- Cu$_3$Al$_5$ (Pmm2, orthorhombic), uniaxially strained by -1.5% along [001]: EAM (force field) energy relative to the unstrained cell 1.594 meV/atom, uniaxial stress, positive in tension -2.483 GPa
- GaAl$_2$B$_2$N$_5$ (R3m, rhombohedral): PET-OMat-S (machine-learned potential) formation energy -0.8 eV per atom
- δ-VN: DFT (PBE) bulk modulus 319 GPa; vs measured: VN (Fm-3m): bulk modulus 268 GPa (single crystal, film, Voigt-Reuss-Hill average of measured single-crystal elastic constants)
- TiCrB (P-62m, hexagonal): PET-OMat-S (machine-learned potential) (remark: without LO-TO splitting) highest zone-center phonon 606 cm⁻¹
- In3ScAl2N6 (P31m), -0.8% uniaxial strain along [11-20]: AM05 electron effective mass 0.19 electron masses
- Cd2SSe (R3m): PBE0@PBE theoretical smallest direct gap 2.219 eV
- MgCd$_2$ (Fd-3m, cubic), in the unit cell of MgZn$_2$: DFT-LDA density of states within about 0.2 eV of the Fermi level 0.198 states/eV per atom
- 3C-AlN: RPBE+D4 theoretical smallest direct gap 4.333 eV; vs measured: AlN (F-43m): smallest direct gap 5.93 eV (film, spectroscopic ellipsometry)
- La$_2$ScGaO$_6$ (Fm-3m, cubic): MACE-MPA-0 (machine-learned potential) volume 13 Å³ per atom
- Sn$_5$Ge$_2$Si$_5$ (P3m1, trigonal): r2SCAN+SOC density of states within about 0.4 eV of the Fermi level 0.126 states/eV per atom
- ordered AlP$_{0.4}$As$_{0.6}$ (R3m, rhombohedral): PBE+D3(BJ) formation energy -0.5 eV per atom
- ZnGaAlO$_4$ (Imma, orthorhombic), +1.5% biaxial strain parallel to (100): DFT-LDA volume 10 Å³ per atom
- AlBN$_2$ (P3m1, trigonal), -2% biaxial strain parallel to (0001): DFT (PBEsol) theoretical smallest direct gap 4.502 eV
- Se (P3121), -2.25% biaxial strain in the (0001) plane: PBE+D3(BJ) volume 24 Å³ per atom; vs measured: unstrained Se (P3121): volume 27.26 Å³/atom (diffraction)
- Fe$_3$Co$_2$Pt (Cmmm, orthorhombic): PET-OMat-S (machine-learned potential) volume 12 Å³ per atom
- Li$_3$BiNi$_2$O$_6$ (C2/m, monoclinic): PBE+U magnetic moment 0.3 μB per atom